InAs (P-6m2) / AM05 / formation energy from the elements: 0.2 eV per atom [experiment: InAs (F-43m): formation enthalpy = -59.99 kJ/mol (298 K, tin solution calorimetry)]
cesium tetrabromomanganate(II) (Cs2MnBr4) (I4/mmm) / r2SCAN+rVV10 (remark: not the ground state) / CBM effective mass: 1.15 mₑ
Ir1 Ni1 Sn1 Zr1 (R3m), uniaxial strain ε = -2.4% along [11-20] / r²SCAN / DOS near EF (about ±0.2 eV): 0.630 states/eV per atom / average vF: 3.837 10⁵ m/s / E_strained − E_unstrained: -2.913 meV atom⁻¹ / applied uniaxial stress (σ > 0 for tension): -1.228 GPa
F6 N1 Nb1 O2 (C2/m), 1.5 GPa / LDA / calculated band gap: 3.8 eV
La2 Mo1 O6 (Ccce) / PBEsol / V/N: 15 A^3/atom [experiment: La2 Mo1 O6 (I-42m): volume = 14.85 Å³/atom (diffraction)]
C10H16N2O2 (P-1), 1 GPa / HSE06+D3 / calculated band gap: 4.2 eV
aluminum sulfide (Al2S3) (I4_1md) / PBEsol / C13: 12.44 GPa / C33: 53.30 GPa / C44: 21.06 GPa / Poisson's ratio (Voigt–Reuss–Hill average): 0.242 / isotropic aggregate VP: 5.174 km/s / speed of sound (shear waves, polycrystal): 3.018 km/s
Au3 Cu1 Re1 (C2/c) / r²SCAN / DOS near EF (about ±0.2 eV): 0.431 states/eV per atom / spin polarization near EF: 25.97 % / maximum local spin moment: 1.936 μ_B
Cl5 Cs2 In1 (P4/mmm), uniaxial strain ε = -1% along [100] / PBEsol / E_strained − E_unstrained: 0.215 meV atom⁻¹ / applied uniaxial stress (σ > 0 for tension): -0.201 GPa
CrAs2 (Pa-3) / rSCAN / DOS near EF (about ±0.4 eV): 0.772 states/eV per atom / spin polarization near EF: 5.45 % / maximum local spin moment: 3.103 μ_B
K1 S2 Sc1 (P6_3/mmc) / HSE06 / V/N: 23 A^3/atom [experiment: K1 S2 Sc1 (R-3m): volume = 22.76 Å³/atom (292 K, diffraction)]
Cd1 Sn4 Te5 (I4), keeping the Sn4GeTe5 lattice / HSE06 / calculated band gap: 0.0 eV
Co5 Pt2 (C2/m) / PET-OMat-S (machine-learned potential) (remark: without LO-TO splitting) / highest Γ-point phonon frequency: 229 cm-1
Cu2 Hg1 S2 Se2 Sn1 (P1) / WC / calculated band gap: 0.0 eV
Ta2NbIr3Ga3 (Ama2) / r²SCAN / V/N: 15 A^3/atom
A15 Cr3Ir, 10 GPa / MS2 / DOS near EF (about ±0.2 eV): 1.307 states/eV per atom
Cr3Ge (Pm-3n) / AM05 / V/N: 12 A^3/atom
Br4 Mn1 Rb2 (Fmmm), uniaxial strain ε = +2% along [001] / PBEsol / reciprocal of the direction-averaged inverse hole effective mass: 1.421 mₑ / maximum local spin moment: 4.179 μ_B / E_strained − E_unstrained: 1.029 meV atom⁻¹ / applied uniaxial stress (σ > 0 for tension): 0.535 GPa
Co1 Ir1 Si4 (P4/mmm) / PBEsol / C33: 264.9 GPa / C44: 79.94 GPa / Poisson's ratio (Voigt–Reuss–Hill average): 0.360 / isotropic aggregate VP: 6.004 km/s / speed of sound (shear waves, polycrystal): 2.807 km/s / Debye temperature from elastic constants: 392.1 K
Bi1 Ti1 Zr6 (R-3) / PBEsol / V/N: 22 A^3/atom
C2 Si5 Sn3 (Cm), uniaxial strain ε = +2% along [010] / r²SCAN / length of lattice vector a: 13.72 angstrom / b-axis lattice constant: 3.378 angstrom / unit cell dimension c: 9.994 angstrom / ρ: 4.568 g/cm^3 / mean nearest-neighbour (NN) spacing: 2.143 angstrom
Sb3 Sn1 (I4/mmm) / WC (remark: doubtful: it includes the strain energy of another functional's geometry) / formation energy from the elements: 0.0 eV per atom
Pt2 S3 Se3 Ti1 (P3m1) / HSE06+D3 / calculated minimum direct energy gap: 0.970 eV
Bi3 Co2 La9 Ni1 (P-3m1) / MS-PBEl (remark: doubtful: the cells may differ in a second way, such as a distortion that only some of them made, so their differences needn't come from the stated change) / DOS near EF (about ±0.4 eV): 0.940 states/eV per atom